HSE06 hybrid DFT predicts that BaMg$_2$Cu$_2$ (I4/mmm, no. 139) (uniaxial [001] strain of -0.75%) has a computed energy gap of 0.00 eV.
PBEsol+D3(BJ) gives SrCdS2O8 (R-3) (on the lattice of SrMgS2O8) a computed energy gap of 4.90 eV.
HSE06 hybrid DFT gives La$_2$PdIrGa$_4$ (Amm2, no. 38) a computed energy gap of 0.00 eV.
GW (G₀W₀@HSE06) predicts that chalcopyrite MgSiN2 (I-42d) has a computed energy gap of 5.26 eV. Experimentally, MgSiN2 (wurtzite-type superstructure, orthorhombic, Pna21) has a band gap of 5.6 eV (powder, X-ray absorption and emission spectroscopy).
HSE06 hybrid DFT gives RbNaAg$_2$Te$_2$ (P-3m1, no. 164) a computed energy gap of 1.27 eV.
r2SCAN meta-GGA predicts that SrHfO$_3$ (R3c, no. 161) (using the SrTiO$_3$ cell parameters) has a computed energy gap of 4.99 eV. In experiments on unstrained SrHfO3 (cubic perovskite, Pm-3m), the band gap is 6.1 eV.
DFT-LDA predicts that Y$_3$Sc$_2$Ga$_2$N$_7$ (I4/mmm, no. 139) (remark: doubtful: the gap is so narrow that the bands may be crossed or inverted) has a computed energy gap of 0.09 eV.
GW (G₀W₀@HSE06) gives half-Heusler ZrNiGe (F-43m, no. 216) a computed energy gap of 1.41 eV.